CrPt5 [P4/mmm, no. 123], -0.5% biaxial strain in the (001) plane; PBEsol; volume 14 Å³/atom
ScHf2TiC4 [P2/m, no. 10]; PET-OMAD-S (machine-learned potential); volume 12 Å³/atom
In7P2As4Sb [R3m, no. 160], at 6 GPa; PBEsol; volume 26 Å³/atom
bromine (Br) [I-43m, no. 217]; r2SCAN+D3(BJ); volume 56 Å³/atom [lab value: Br (Cmce): volume = 33.99 Å³/atom (250 K, diffraction)]
Ba3Sc2Bi4 [C2/m]; r2SCAN; volume 40 Å³/atom
IrC6N6H3 [P-31m, no. 162]; PBEsol; volume 14 Å³/atom
C10H7F2NO3S [P-1, no. 2]; HSE06+D3; volume 11 Å³/atom
ZrNbIr10 [C2/m, no. 12]; HSE06; volume 15 Å³/atom